Calculated properties

Task: estimate the PET-MAD-S 1.6 (machine-learned potential) result for V3B2 [P4/mbm, #127].
Answer: volume 10 Å³ per atom
As measured, it has a volume of 10.02 Å³/atom (diffraction).

Task: estimate the PBEsol result for Ta4GaGeC2 [P-6m2, #187].
Answer: volume 14 Å³ per atom

Task: estimate the r²SCAN result for ordered Hf1.25Zr0.75N [Cm, #8].
Answer: volume 16 Å³ per atom

Task: estimate the r²SCAN result for Zn3PbS4 [Pm-3m, #221].
Answer: volume 19 Å³ per atom

Task: estimate the r²SCAN result for LaBiO2Te [Fmm2, #42].
Answer: volume 21 Å³ per atom

Task: estimate the HSE06 result for LaAgSe2O8 [P-3m1, #164].
Answer: volume 17 Å³ per atom

Task: estimate the r²SCAN result for TiV3Pd8 [C2/m, #12].
Answer: volume 14 Å³ per atom

Q: What does MACE-MPA-0 (machine-learned potential) give for Ca3Bi2Sb [P63/mcm]?
A: The volume is 35 Å³ per atom.

Task: estimate the r²SCAN+D3(BJ)-ATM result for Pt3Pd2Zn4 [P-3m1].
Answer: volume 14 Å³ per atom

Task: estimate the BEEF-vdW result for Co2NiPt3Si6 [Pm, #6].
Answer: volume 13 Å³ per atom

Q: What does HSE06 give for AgAu2Sn [Cmc21, #36]?
A: The volume is 20 Å³ per atom.

Task: estimate the SevenNet-0 (machine-learned potential) result for TiTa [Cmmm].
Answer: volume 18 Å³ per atom

Task: estimate the PBEsol result for PdCoNiSn4 [P1, #1].
Answer: volume 18 Å³ per atom

Q: What does r²SCAN give for RbSnCl2I [P-1, #2]?
A: The volume is 37 Å³ per atom.

Task: estimate the PBEsol result for ε-HFeO2 (remark: doubtful).
Answer: volume 7 Å³ per atom
In experiments on it, the volume is 8.19 Å³/atom (diffraction).

Q: What does HSE06 give for TaNb [R-3m]?
A: The volume is 18 Å³ per atom.

Task: estimate the MACE-MPA-0 (machine-learned potential) result for CsEuS2 [R-3m].
Answer: volume 32 Å³ per atom

Task: estimate the PBEsol result for Pd2Ga [P-1, #2].
Answer: volume 14 Å³ per atom
Experiment gives Pd2Ga (Pnma) a volume of 14.54 Å³/atom (diffraction).

Task: estimate the PBEsol result for Ti2Co3Si [P63/mmc, #194].
Answer: volume 12 Å³ per atom

Task: estimate the HSE12s result for chalcopyrite ZnSiP2 [I-42d].
Answer: volume 19 Å³ per atom

Q: What does r²SCAN-L give for YbPdIr [Imma, #74]?
A: The volume is 18 Å³ per atom.

Q: What does PBEsol give for Zr2Ge [I4/mmm, #139]?
A: The volume is 19 Å³ per atom.

Task: estimate the MACE-MPA-0 (machine-learned potential) result for LaYSn2 [Pm, #6].
Answer: volume 30 Å³ per atom

Task: estimate the PET-OMat-S (machine-learned potential) result for Ni6Co5Pt [Pm, #6].
Answer: volume 11 Å³ per atom